| Crystal | Space group | System | Functional | Remark | Result | experiment |
|---|---|---|---|---|---|---|
| HfPtS2Se2 | P3m1 | +1% uniaxial strain along [1-100] | PBE+D3(BJ) | - | strain energy per atom 0.839 meV/atom; σ (uniaxial, tension positive) 1.279 GPa | - |
| trigonal GaAlNP | P3m1 | -3% uniaxial strain along [11-20] | DFT (PBEsol) | - | cell volume per atom 15.2 Å^3/atom | - |
| monoclinic MnFeTiO5 | Cm | - | PET-OMat-S (machine-learned potential) | - | cell volume per atom 11.9 Å^3/atom | - |
| rocksalt rubidium iodide | - | at 0.5 GPa | MS2 | - | calculated lowest direct band-gap energy E_dir 4.632 eV | RbI (rocksalt, Fm-3m) at ambient pressure: band gap 6.1 eV |
| tetragonal cuprous sulfide | - | - | r2SCAN+D3(BJ)-ATM | - | cell volume per atom 14.4 Å^3/atom | volume 15.02 Å³/atom (diffraction) |
| cubic V4N | Pm-3m | - | SevenNet-0 (machine-learned potential) | - | lowest optical-branch frequency at the BZ center (negative for an imaginary mode) 102.8 cm^-1 | - |
| rhombohedral YScIn2N4 | R-3m | R-3m order with 33% unlike pairs | PET-MAD-S 1.6 (machine-learned potential) | - | incompressibility 176 GPa | - |
| orthorhombic AuPdAl4 | Cccm | - | DFT (PBEsol) | doubtful: the average over energy may be far from the value at the Fermi level itself, and can even change the other way | mean density of states in a window of roughly ±0.4 eV centred on EF 0.383 states/eV per atom | - |
| monoclinic Ru3IrO8 | C2/m | +1.5% biaxial strain in the (001) plane | r2SCAN meta-GGA | doubtful | strain energy per atom 4.610 meV/atom | - |
| orthorhombic Ti3VO8 | Cmmm | -1.2% biaxial strain in the (100) plane | MACE-MPA-0 (machine-learned potential) | - | cell volume per atom 10.4 Å^3/atom | - |
| cubic Eu3FeO | Pm-3m | - | DFT (PBE) | - | formation energy from the elements -0.77 eV per atom | - |
| MnFeCo3Ni3 | P4mm | - | PET-OMat-S (machine-learned potential) | - | cell volume per atom 11.1 Å^3/atom | - |
| W2Mo2S7Se | P3m1 | - | MACE-MPA-0+D3(BJ) (machine-learned potential) | - | lowest optical-branch frequency at the BZ center (negative for an imaginary mode) 15.45 cm^-1 | - |
| tetragonal MnFePt6 | P4/mmm | - | DFT (PBE) | - | net spin moment 1.10 Bohr magnetons per atom | - |
| orthorhombic ZrTi3O8 | Cmmm | -1.6% biaxial strain in the (010) plane | DFT (PBE) | - | lattice parameter a 6.523 Å; lattice constant b 6.723 Å; unit-cell parameter c 6.004 Å; ρ 4.577 g cm⁻³; average distance from each atom to its closest neighbor 1.957 Å; min. Zr–1NN distance 2.061 Å | - |
| alpha-Ga2O3 | R-3c | +1% uniaxial strain along [0001] | GLLB-SC | - | effective mass of electrons 0.27 m0 | Ga2O3 (alpha (corundum, rhombohedral), R-3c): electron mass 0.316 m_e (film, along c, infrared ellipsometry) |
| orthorhombic MgZnO2 | Pmc2_1 | +3% shear strain between [001] and [100] | PBE+D2 | - | calculated bandgap energy 2.11 eV | Mg0.5Zn0.5O (alloy): band gap 4.5 eV (film) |
| Bi2S3 | - | sheet | TPSS | - | VBM depth below vacuum 5.91 eV | - |
| TiWS2Se2 | - | nanosheet | PBE+rVV10L | - | electron work function 5.82 eV | - |
| Ga7CCl12 | R-3 | - | PBE+D3(BJ) | - | mean density of states in a window of roughly ±0.4 eV centred on EF 0.152 states/eV per atom | - |
| orthorhombic TiCoP | Pnma | - | DFT (PBE) | - | net spin moment 0.00 Bohr magnetons per atom | - |
| rhombohedral In3GaAs4 | R3m | +0.8% biaxial strain in the (0001) plane | MACE-MPA-0 (machine-learned potential) | - | lowest optical-branch frequency at the BZ center (negative for an imaginary mode) 36.58 cm^-1 | - |
| tetragonal CoZnTe2 | P-4m2 | - | r2SCAN meta-GGA | - | net spin moment 0.00 Bohr magnetons per atom | - |
| tetragonal Zn4S2TeSe | P-4m2 | - | PET-OMat-S (machine-learned potential) | - | formation energy from the elements -0.67 eV per atom | - |
| rutile molybdenum dioxide | P4_2/mnm | -1% uniaxial strain along [110] | DFT (PBE) | - | lattice parameter a 4.643 Å; unit-cell parameter c 3.210 Å; ρ 6.141 g cm⁻³; average distance from each atom to its closest neighbor 2.005 Å; min. Mo–1NN distance 1.996 Å; maximum distance from Mo to its first-shell neighbors 2.056 Å | unstrained MoO2 (P21/c): density 6470 kg/m³ (298 K); unstrained MoO2 (P42/mnm): a = 4.847, c = 2.814 Å (diffraction) |
| orthorhombic BTO | - | +1% biaxial strain in the (001) plane | DFT-LDA | - | calculated lowest direct band-gap energy E_dir 2.861 eV | unstrained BaTiO3 (P4mm): smallest direct gap 3.05 eV (298 K, optical absorption) |
| Na2MgSn | P63/mmc | -3% biaxial strain in the (0001) plane | DFT (PBEsol) | - | strain energy per atom 14.57 meV/atom; mean in-plane normal stress in the tension-positive convention -2.899 GPa | - |
| hexagonal close-packed strontium | - | - | rev-vdW-DF2 | - | mean density of states in a window of roughly ±0.2 eV centred on EF 1.173 states/eV per atom; mean Fermi speed 3.107 10⁵ m/s | - |
| FeBiBr | Pmn21 | - | DFT (PBE) | - | mean density of states in a window of roughly ±0.2 eV centred on EF 0.672 states/eV per atom; spin polarisation of the electronic states near the Fermi level -45.22 %; largest on-site spin moment 2.297 μB | - |
| YPb2TaO6 | Amm2 | +1.5% uniaxial strain along [010] | PBE0 | - | calculated bandgap energy 4.58 eV | - |
| hexagonal LiGaGe | P6_3mc | +2% biaxial strain in the (0001) plane | DFT (PBEsol) | - | cell volume per atom 17.8 Å^3/atom | unstrained LiGaGe (P63mc): volume 17.07 Å³/atom (diffraction) |
| monoclinic Pt2Ni6GeSi7 | Pm | -2% biaxial strain in the (001) plane | r2SCAN meta-GGA | - | mean density of states in a window of roughly ±0.4 eV centred on EF 0.301 states/eV per atom; strain energy per atom 10.16 meV/atom; mean in-plane normal stress in the tension-positive convention -6.314 GPa | - |